L21-AlTiNi2 by PBE0 → ΔHf -0.64 eV per atom
CsCl-type AuY by HSE06 → ΔHf -0.87 eV per atom
alpha-lithium nitride by vdW-DF2 → ΔHf -0.61 eV per atom; vs observed: formation enthalpy = -170 kJ/mol (by oxide melt drop solution calorimetry)
orthorhombic Cd3Cs2Te4 (#72) by HSE06+D3 → ΔHf -0.82 eV per atom
monoclinic Hg3Cs2I8 (#8) by SCAN → ΔHf -0.77 eV per atom
trigonal calcium iodide (#164) by vdW-DF3-opt2 → ΔHf -1.66 eV per atom; vs observed: formation enthalpy = -127.8 kcal/mol, or -1.847 eV/atom
B1 hafnium carbide by optB86b-vdW → ΔHf -1.03 eV per atom; vs observed: formation enthalpy = -218.8 kJ/mol (cubic, 298 K)
L12 AlZr3 by HSEsol → ΔHf -0.30 eV per atom